Simulation summary

Task: estimate the WC result for a slab model of the (001) surface of nickel monosilicide (film thickness ~8 Å) (remark: doubtful).
Answer: DOS within ~0.2 eV of EF 0.507 states/eV per atom

Q: What does DFT-r2SCAN give for a (010)-oriented surface of GdYGe2 (Amm2, #38) (4.3 Å slab) (remark: doubtful)?
A: The DOS within ~0.2 eV of EF is 0.445 states/eV per atom and the degree of spin polarisation around EF is 8.57 %.

Q: What does DFT-PBEsol give for the (001) surface of WGe (P213) (7.5 Å film)?
A: The DOS within ~0.2 eV of EF is 0.539 states/eV per atom.

Q: What does PW91 give for a (010)-oriented surface of YZrPt2 (Amm2, #38) (5.3 Å slab)?
A: The DOS within ~0.2 eV of EF is 0.765 states/eV per atom.

Task: estimate the DFT-PBE result for β-iron monoboride.
Answer: DOS within ~0.2 eV of EF 0.761 states/eV per atom, degree of spin polarisation around EF -63.37 % and max. atomic spin moment ms 1.301 μ_B
In experiments on FeB (Pnma), the ordered moment is 1.1 μB (for Fe, 4 K, magnetisation).

Task: estimate the RPBE result for a (11-20)-oriented surface of CoNiCu (P3m1, #156) (6.2 Å slab).
Answer: DOS within ~0.2 eV of EF 1.083 states/eV per atom, degree of spin polarisation around EF -70.17 % and max. atomic spin moment ms 1.890 μ_B

Q: What does DFT-PBEsol give for B20 manganese monosilicide?
A: The DOS within ~0.2 eV of EF is 0.686 states/eV per atom, the degree of spin polarisation around EF is -36.49 % and the max. atomic spin moment ms is 0.963 μ_B.
Experiment gives it an ordered moment of 0.4 μB (cubic B20, for Mn, 0 K).

Q: What does DFT-PBEsol give for a (10-10)-oriented surface of MgAl (R-3m, #166) (3.5 Å slab) (remark: doubtful)?
A: The DOS within ~0.2 eV of EF is 0.575 states/eV per atom.

Q: What does DFT-PBE give for a (010)-oriented surface of Ta5WC6 (Cmmm, #65) (20.1 Å slab)?
A: The DOS within ~0.2 eV of EF is 0.359 states/eV per atom.

Task: estimate the DFT-PBEsol result for a (001)-oriented surface of Pd3Ni (C2/c, #15) (6.6 Å slab).
Answer: DOS within ~0.2 eV of EF 1.767 states/eV per atom, degree of spin polarisation around EF -70.93 % and max. atomic spin moment ms 1.055 μ_B

Q: What does DFT (LDA) give for a nanosheet of ordered HfTe0.5Se1.5 (P-3m1, #164) (1-layer) (remark: doubtful)?
A: The DOS within ~0.2 eV of EF is 0.118 states/eV per atom.

Q: What does DFT (LDA) give for the (110) surface of LiCd (Fd-3m) (9.2 Å film)?
A: The DOS within ~0.2 eV of EF is 0.330 states/eV per atom.

Task: estimate the PBE+D3(BJ) result for a nanosheet of ordered HfTe1.5S1.5 (Pm, #6) (N = 2 layers) (remark: doubtful).
Answer: DOS within ~0.2 eV of EF 0.162 states/eV per atom

Task: estimate the DFT (LDA) result for TiNiSi2 (Pmn21, #31).
Answer: DOS within ~0.2 eV of EF 0.344 states/eV per atom

Q: What does DFT-PBE give for BaCu (P63/mmc, #194)?
A: The DOS within ~0.2 eV of EF is 0.653 states/eV per atom.

Q: What does PBE+D3(BJ) give for a nanosheet of VNbS4 (Pm, #6) (1-layer)?
A: The DOS within ~0.2 eV of EF is 0.485 states/eV per atom, the degree of spin polarisation around EF is -22.69 % and the max. atomic spin moment ms is 0.986 μ_B.

Task: estimate the DFT-r2SCAN result for the (11-20) surface of CoRu (R-3m) (5.2 Å film).
Answer: DOS within ~0.2 eV of EF 1.172 states/eV per atom, degree of spin polarisation around EF 4.84 % and max. atomic spin moment ms 1.894 μ_B

Q: What does DFT-PBE give for Mo2Pt3Pd (Pmm2, #25)?
A: The DOS within ~0.2 eV of EF is 0.615 states/eV per atom.

Q: What does optB88-vdW give for a (100)-oriented surface of ordered Zr0.5Ti0.5Si (Pmn21, #31) (7.5 Å slab)?
A: The DOS within ~0.2 eV of EF is 0.609 states/eV per atom.

Task: estimate the DFT (LDA) result for WC-type tantalum nitride.
Answer: DOS within ~0.2 eV of EF 0.038 states/eV per atom

Task: estimate the DFT-PBEsol result for a (100)-oriented surface of TaNbCN (Imm2, #44) (6.0 Å slab).
Answer: DOS within ~0.2 eV of EF 0.612 states/eV per atom

Q: What does DFT-PBE give for a (11-20)-oriented surface of PdNi (R-3m, #166) (8.1 Å slab)?
A: The DOS within ~0.2 eV of EF is 1.652 states/eV per atom, the degree of spin polarisation around EF is -79.73 % and the max. atomic spin moment ms is 0.920 μ_B.

Task: estimate the DFT-r2SCAN result for a (010)-oriented surface of TaNbAsP (Imm2, #44) (6.8 Å slab).
Answer: DOS within ~0.2 eV of EF 0.554 states/eV per atom

Task: estimate the DFT (LDA) result for a (001)-oriented surface of MnNi2Ge2 (Cmcm, #63) (9.6 Å slab) (remark: doubtful).
Answer: DOS within ~0.2 eV of EF 1.416 states/eV per atom

Task: estimate the DFT-PBE result for a slab model of the (100) surface of cobalt monoboride (roughly 8 Å in thickness, outermost Co sites occupied by Mn).
Answer: DOS within ~0.2 eV of EF 0.501 states/eV per atom, degree of spin polarisation around EF -43.40 % and max. atomic spin moment ms 2.824 μ_B

Q: What does WC give for a (10-10)-oriented surface of hcp cadmium (7.6 Å slab) (remark: doubtful)?
A: The DOS within ~0.2 eV of EF is 0.411 states/eV per atom.

Task: estimate the DFT-PBEsol result for a slab model of the (010) surface of iron tetraboride (film thickness ~8 Å) (remark: doubtful).
Answer: DOS within ~0.2 eV of EF 0.369 states/eV per atom

Q: What does LDA+SOC give for NaBi (P4/mmm, #123)?
A: The DOS within ~0.2 eV of EF is 0.347 states/eV per atom.

Task: estimate the DFT-r2SCAN result for a (11-20)-oriented surface of TaWMoP3 (P3m1, #156) (6.5 Å slab).
Answer: DOS within ~0.2 eV of EF 0.823 states/eV per atom

Task: estimate the optB88-vdW result for a (110)-oriented surface of pyrite palladium diselenide (9.0 Å slab).
Answer: DOS within ~0.2 eV of EF 0.556 states/eV per atom

Task: estimate the rev-vdW-DF2 result for a nanosheet of 1T-ferrous chloride (P-3m1, #164) (1-layer).
Answer: DOS within ~0.2 eV of EF 0.805 states/eV per atom, degree of spin polarisation around EF -100 % and max. atomic spin moment ms 3.499 μ_B

Q: What does DFT-PBEsol give for the (111) surface of Fe (Fm-3m) (3.9 Å film) (remark: doubtful)?
A: The DOS within ~0.2 eV of EF is 1.967 states/eV per atom.